DFT results

crystal  space group  system  functional  remark  result  experiment
monoclinic TiSi3O8  P2/m, no. 10  -  optB88-vdW  -  mean atomic volume 8.7 Å3/atom  -
monoclinic Ga6AlN2P5  Cm, no. 8  -  PET-OMat-S (machine-learned potential)  without LO-TO splitting  highest Γ-point phonon frequency 634 1/cm  -
tetragonal Sc2CrAg  P4/mmm, no. 123  -  DFT-PBEsol  -  formation energy 0.02 eV/atom  -
C15 HfFe2  Fd-3m  -  PET-OMat-S (machine-learned potential)  -  mean atomic volume 14.0 Å3/atom  -
hexagonal yttrium bromide  P63/m, no. 176  -  PBEsol+SOC  -  harmonic mean of the directional hole effective masses 1.019 m_e  -
tetragonal RhNi3Pd2  P4/mmm, no. 123  same cell size and shape as RhPt3Pd2  DFT-r2SCAN  -  electronic density of states near the Fermi level (within about 0.2 eV) 1.143 states/eV per atom; spin polarisation in the vicinity of the Fermi level -70.29 %; maximum atom-resolved spin moment 1.106 μB  -
Sc3Ir2Hg3  P-62m  on the lattice of Sc3Ir2Ag3  DFT-HSE06  -  elastic stiffness constant C33 218.4 GPa; elastic stiffness constant C44 55.56 GPa; Poisson's ratio νH in the Hill approximation 0.314; speed of sound (longitudinal, polycrystalline) 4.160 km s⁻¹; polycrystalline transverse sound velocity 2.167 km s⁻¹; Debye temperature ΘD from the average sound velocity 272.8 K  -
Sr2GeO2Te2  C2/m  at 3 GPa  DFT-HSE06  -  calculated Eg 1.38 eV  -
trigonal dicobalt nitride  P-31m, no. 162  -  DFT-PBEsol  -  mean atomic volume 8.7 Å3/atom  Co2N (Pnnm): volume = 9.52 Å³/atom (diffraction)
orthorhombic ordered Mg0.4Zn0.6S  Imm2, no. 44  under uniaxial strain of +1% in the [010] direction, other dimensions fixed  DFT-r2SCAN  -  calculated Eg 3.05 eV  -
orthorhombic Hg7Cu  Fmmm, no. 69  -  PET-OMat-S (machine-learned potential)  -  formation energy 0.15 eV/atom  -
ScPt2Zn2  P4/mmm  -  MACE-MPA-0 (machine-learned potential)  -  mean atomic volume 17.1 Å3/atom  -